Calculated properties

| Compound | Symmetry | System | Theory | Result | experimental value |
|---|---|---|---|---|---|
| SnHgLi2Te4 | #121 | - | HSE06 | calculated energy gap 1.24 eV | - |
| Sb2Si3O9 | #176 | - | diffusion Monte Carlo on cohesion (with LDA's fixed nodes) | diffusion Monte Carlo cohesive energy 5.65 eV per atom | - |
| InPd8 | #139 | (211) face | r2SCAN | specific surface energy 1.65 J m-2 | - |
| SnBe2SiP4 | #82 | - | HSE06 | total magnetic moment per atom 0.00 μB per atom | - |
| PdNi4 | #139 | - | r2SCAN | volumetric mass density 9.86 g cm⁻³; ΔE vs. competing phases 50 meV/atom; E_coh 4.50 eV per atom; DOS at EF 1.30 per eV per atom | - |
| CaS2C2N2 | #15 | - | r2SCAN | volumetric mass density 2.14 g cm⁻³; ΔE vs. competing phases 193 meV/atom; E_coh 5.20 eV per atom | - |
| In3AlP4 | P-43m | - | diffusion Monte Carlo on cohesion (with LDA's fixed nodes) | diffusion Monte Carlo cohesive energy 3.52 eV per atom | - |
| thortveitite-type Sc2Ge2O7 | #12 | - | r2SCAN | rigidity modulus 60.6 GPa; Young modulus 161 GPa | - |
| Sb3AsTe3 | R3m | - | r2SCAN | total magnetic moment per atom 0.00 μB per atom | - |
| TaCu2LaBa2O8 | #123 | (103) face | r2SCAN | specific surface energy 0.95 J m-2 | - |
| In2O3 | #46 | - | HSE06 | mean atomic volume 12.7 Å³ per atom | In2O3 (R-3c): volume 12.61 Å³/atom (diffraction) |
| Ti5O2 | #15 | (001) face | r2SCAN | specific surface energy 2.22 J m-2 | - |
| W2FeYO8 | #2 | - | r²SCAN+U | B0 138 GPa | - |
| antiperovskite SnCo3C | #221 | (310) face | r2SCAN | E_vac − EF 4.56 eV | - |
| Al2Sr3N4 | #52 | - | r2SCAN | B0 94 GPa | - |
| Ca2Ba2As2O | #139 | - | r2SCAN | mean atomic volume 26.9 Å³ per atom | - |
| Zn2OS | #122 | - | r2SCAN | volumetric mass density 4.88 g cm⁻³; ΔE vs. competing phases 65 meV/atom; E_coh 3.43 eV per atom | - |
| MgAl2SnN4 | I-42m | (102) surface | r2SCAN | specific surface energy 2.11 J m-2 | - |
| ScCo2Si2 | I4/mmm | (105) surface, no spin | r2SCAN | specific surface energy 2.08 J m-2 | - |
| PbLiRbO3 | #11 | (100) face | r²SCAN+rVV10 | specific surface energy 0.56 J m-2 | - |
| B20 CoSi | - | - | the RPA on formation and cohesion (on r²SCAN's orbitals) | RPA cohesive energy 4.81 eV per atom | - |
| Sc2GeN | #194 | - | r²SCAN+rVV10 | fully quasi-harmonic mean linear thermal expansivity at T = 300 K computed with r2SCAN 9.8 ppm/°C; proportion of the positive part of the thermal expansion coefficient α at 300 K cancelled by phonons with Grüneisen parameter γ < 0, from the r2SCAN functional 0.00 %; minimum principal CTE α_min at 300 K (r2SCAN) 5.5 ppm/°C; largest principal thermal expansion coefficient at 300 K calculated with r2SCAN 11.3 ppm/°C | - |
| GaSc3N | #221 | - | r2SCAN | total magnetic moment per atom 0.00 μB per atom | - |
| Ir13Fe3 | #229 | - | r2SCAN | volumetric mass density 19.89 g cm⁻³; ΔE vs. competing phases 20 meV/atom; E_coh 6.73 eV per atom; DOS at EF 0.80 per eV per atom | - |